Calculated properties

Compound & Symmetry & Case & expt. & Method & Remark & Result \\
\hline
CoPSe & P2₁/c, monoclinic & (100) in-plane biaxial strain of +2.4% & - & HSEsol & - & calculated direct gap E_g,dir 1.376 eV \\
C₁₀H₆N₂Se₂ & P-1, triclinic & - & - & vdW-DF-cx & - & calculated direct gap E_g,dir 0.455 eV \\
SnTe & Pnma, orthorhombic & ε = +1% along [010], all other strain components zero & unstrained SnTe (Fm-3m): band gap 0.3 eV (0 K) & HSE06 & - & calculated direct gap E_g,dir 0.949 eV \\
C18H4Cl4N4S4 & P-1 & at 1 GPa & - & mBEEF & - & calculated direct gap E_g,dir 1.535 eV \\
ordered PbS₀.₂₅Te₀.₇₅ & P4/mmm, tetragonal & uniaxial strain ε = +2% along [001] & - & WC & - & calculated direct gap E_g,dir 0.196 eV \\
Cd₂ZnO₃ & P-3m1, trigonal & - & - & SCAN & - & calculated direct gap E_g,dir 0.538 eV \\
ordered GeSe₀.₅Te₀.₅ & - & two-dimensional crystal, both in-plane lattice constants changed by +0.75% & - & N12-SX & doubtful: it relaxed to a cell whose proportions differ from the given one's by over 8% & calculated direct gap E_g,dir 1.358 eV; elastic strain energy 0.516 meV atom⁻¹; mean in-plane 2D stress (positive = tensile) 0.338 N/m \\
orthorhombic BaSi2 & Pnma & +1.2% biaxial strain in the (100) plane & BaSi2 (Pnma): smallest direct gap 1.39 eV (film, 500 nm, 295 K, direct absorption edge from photocurrent spectrum) & r2SCAN & - & calculated direct gap E_g,dir 1.113 eV \\
C₂₈H₁₀F₈Se₄ & P2₁/c, monoclinic & at the lattice parameters of C₂₈H₁₀F₈S₄ & - & HSE06+D3 & - & calculated direct gap E_g,dir 2.256 eV; hole effective mass m_h* harmonically averaged over directions 1.780 mₑ \\
BaLuTe₂H & P4/mmm, tetragonal & - & - & TASK & - & calculated direct gap E_g,dir 1.990 eV \\
LaTaN₂O & Fmmm, orthorhombic & - & LaTaN2O (alloy, Imma): band gap 2.0 eV (optical measurement) & r2SCAN & - & calculated direct gap E_g,dir 1.099 eV \\
Ba₃Y₂MoO₉ & P-3m1, trigonal & - & - & B1WC & - & calculated direct gap E_g,dir 3.339 eV \\